DFT results

OFR2 gives thallium(I) telluride (Tl₂Te) in C2/c, No. 15 a theoretical electronic band gap of 0.6 eV.

DD-RSH-CAM with spin-orbit coupling predicts that Sr2CdGe2OS6 in P-421m (on the r2SCAN structure) has a theoretical electronic band gap of 4.5 eV. In the lab, it shows a band gap of 3.62 eV (optical).

r2SCAN0 gives Ba₅In₄Te₄S₇ in Imm2, No. 44 (on the r2SCAN+rVV10 structure) a theoretical electronic band gap of 3.0 eV. As measured, Ba5In4Te4S7 (Imm2) has a band gap of 2.13 eV (optical absorption edge).

HSE06+D3 predicts that mercuric chloride (HgCl₂) in Pnma, No. 62 has a theoretical electronic band gap of 4.3 eV. In experiments on it, the band gap is 4.4 eV.

OFR2 gives rhodium silicide (RhSi) in P2₁/c, No. 14 a theoretical electronic band gap of 0.0 eV.

HSE06+D3 gives α-cesium lead chloride a theoretical electronic band gap of 2.6 eV.

optB86b-vdW predicts that grossular (Ca₃Al₂Si₃O₁₂) has a theoretical electronic band gap of 5.2 eV.

G0W0 from r2SCAN, plus r2SCAN's shift by spin-orbit coupling gives Ba₂InSbSe₅ in Cmc2₁, No. 36 (on the r2SCAN+rVV10 structure) a theoretical electronic band gap of 1.7 eV. When it is measured, the optical gap is 1.92 eV (at an unstated temperature).

HSE06+D3 gives CeRhAs in Pnma, No. 62 a theoretical electronic band gap of 0.0 eV.

HSEsol predicts that Na2In2SiS6 in Cc has a theoretical electronic band gap of 3.5 eV. Measurements on it find a band gap of 3.27 eV (monoclinic).

G0W0 from PBE predicts that orthorhombic lanthanum indate in Pnma, No. 62 (on the r2SCAN structure) has a theoretical electronic band gap of 4.4 eV.

r2SCAN0 gives vanadium(III) oxychloride (VOCl) in Pmmn, No. 59 (on the r2SCAN+U+rVV10 structure) a theoretical electronic band gap of 4.4 eV. When it is measured, the band gap is 2.1 eV.

r²SCAN predicts that A-type praseodymium(III) oxide in P-3m1, No. 164 (remark: 4f levels left out) has a theoretical electronic band gap of 4.2 eV. When Pr2O3 (P-3m1) is measured, the band gap is 3.9 eV (single crystal, optical absorption edge).

r2SCANh predicts that delafossite LaCuO₂ in R-3m, No. 166 has a theoretical electronic band gap of 3.6 eV.

G0W0 from r2SCAN predicts that filled skutterudite CeFe₄P₁₂ (on the r2SCAN structure) has a theoretical electronic band gap of 0.8 eV. Experimentally, it has an optical gap of 0.23 eV (filled skutterudite, optical).

LDA predicts that zinc bromide (ZnBr₂) in I4₁/acd, No. 142 has a theoretical electronic band gap of 3.0 eV.